Calculated properties

B2 VRu, at 12 gigapascals | PBEsol | volume 12.6 Å³/atom [measured: VRu (Pm-3m) at ambient pressure: volume 13.37 Å³/atom (diffraction)]
Pb4CdS4Se (R3m) | r2SCAN | volume 25.9 Å³/atom
FePt2Ga (P4/mmm) | PET-OMat-S (machine-learned potential) | volume 14.5 Å³/atom
BaAuP (P$\bar{6}$m2, #187), uniaxial strain ε = +1% along [0001] | r2SCAN | volume 25.9 Å³/atom
C2H8MgN2O4S2 (P21/c), at 4 GPa | r2SCAN+D3(BJ) | volume 10.0 Å³/atom [measured: C2H8MgN2O4S2 (P21/c) at ambient pressure: volume 12.83 Å³/atom (diffraction)]
W$_2$C (Pnma, #62) | PET-OMat-S (machine-learned potential) | volume 12.6 Å³/atom
Sr2ZnGa (R3m) | r2SCAN | volume 35.0 Å³/atom
Pb2AlTaO6 (P4/mmm), P4/mmm order with 67% unlike pairs | HSE06 | volume 12.1 Å³/atom
CsVN$_2$ (Fd$\bar{3}$m, #227), uniaxial strain ε = -0.5% along [110] | HSE06 | volume 17.7 Å³/atom
InI (Fm$\bar{3}$m, #225) | LDA | volume 37.8 Å³/atom [measured: InI (Cmcm): volume 37.35 Å³/atom (diffraction)]
ZrMoSn$_2$S$_8$ (C2/m, #12) | PET-OMAD-S (machine-learned potential) | volume 22.4 Å³/atom
GaSc$_3$N$_4$ (Imm2, #44) | PBEsol | volume 12.7 Å³/atom
BaPd$_3$Ni$_2$ (P6/mmm, #191) | HSE06 | volume 17.7 Å³/atom
Zr2Pt3 (I4/mmm) | PET-MAD-S 1.6 (machine-learned potential) | volume 18.1 Å³/atom
Ba3SrGe2O6 (P-3m1) | r2SCAN | volume 18.6 Å³/atom
TiRhCu$_2$Ni$_2$ (Imm2, #44) | r2SCAN | volume 12.1 Å³/atom